Computed values

At the r2SCAN+rVV10 level, Hg3Te2IBr (C2/m) shows a volume of 33.1 Å³ per atom. Experiment gives Hg3Te2IBr (C2) a volume of 33.27 Å³/atom (diffraction).
According to r²SCAN, MnCuAu2 (P4/mmm) has a volume of 15.5 Å³ per atom.
At the r2SCAN+rVV10 level, Rb3HgCl5 (I4/mcm) shows a volume of 30.6 Å³ per atom.
According to r2SCAN+rVV10, NaPaCl5 (C2/c) has a volume of 30.8 Å³ per atom.
At the r2SCAN+rVV10 level, Na3Pm2TmSe6 (C2/m) shows a volume of 25.8 Å³ per atom.
At the r²SCAN level, Pt2ZrSi (Cmcm) shows a volume of 16.1 Å³ per atom.
According to r²SCAN, SrAu5 (R32) has a volume of 22.1 Å³ per atom. Experiment gives SrAu5 (P6/mmm) a volume of 21.10 Å³/atom (diffraction).
According to r²SCAN, TlCuCr4Se8 (F-43m) has a volume of 21.8 Å³ per atom.
According to r2SCAN+U, CaFe2CmO6 (P-1) has a volume of 11.3 Å³ per atom.
According to r2SCAN+rVV10, NaPdNpSe3 (P21/m) has a volume of 24.9 Å³ per atom.
According to r²SCAN, NaEuW2O8 (I-4) has a volume of 13.0 Å³ per atom.
At the r²SCAN level, Nb2AuC (P63/mmc) shows a volume of 15.0 Å³ per atom.
At the r2SCAN+rVV10 level, K2Zn2MnTe4 (C2/m) shows a volume of 29.9 Å³ per atom.
At the r²SCAN level, Ta6NiGa2 (P-62m) shows a volume of 16.5 Å³ per atom.
According to r²SCAN, Cs2Rb3TlF6 (C2/m) has a volume of 23.8 Å³ per atom.
According to r²SCAN, La8Ge5S (I-4) has a volume of 28.8 Å³ per atom.
At the r2SCAN+rVV10 level, MnTl2SnPo4 (I-42m) shows a volume of 33.8 Å³ per atom.
According to r²SCAN, Hf2FeCu (Fm-3m) has a volume of 16.2 Å³ per atom.
At the r2SCAN+rVV10 level, ordered Cd0.75Zn0.25Cl2 (R-3m) shows a volume of 23.8 Å³ per atom.
According to r²SCAN, TaIr3In2 (P4/mmm) has a volume of 16.5 Å³ per atom.
According to r²SCAN, PdPtCu4 (Cmcm) has a volume of 12.8 Å³ per atom.
According to r2SCAN+rVV10, Tl2HgPaBr6 (P1) has a volume of 36.0 Å³ per atom.
According to r²SCAN, YTi4Ir5 (P4/mmm) has a volume of 15.9 Å³ per atom.
At the r2SCAN+rVV10 level, RbNaAuAs (P21/m) shows a volume of 27.1 Å³ per atom.
According to r2SCAN+rVV10, Sn3Te2Se (Immm) has a volume of 30.1 Å³ per atom.
According to r2SCAN+rVV10, Ca3Pd4Bi8 (Pbam) has a volume of 25.7 Å³ per atom. Experiment gives Ca3Pd4Bi8 (Pbam) a volume of 25.50 Å³/atom (diffraction).
At the r2SCAN+rVV10 level, RbAuPo (Pmma) shows a volume of 37.0 Å³ per atom.
According to r²SCAN, Sc2Ir5Sb (Pbam) has a volume of 15.8 Å³ per atom.
At the r²SCAN level, Zr2NiPt9 (P4/mmm) shows a volume of 15.7 Å³ per atom.
According to r2SCAN+rVV10, Rb8AuI4Cl3 (R-3m) has a volume of 42.1 Å³ per atom.
According to r²SCAN, SrPd3Hf4O12 (Im-3) has a volume of 12.1 Å³ per atom.
According to r²SCAN, AgZnGa6 (C2/m) has a volume of 18.2 Å³ per atom.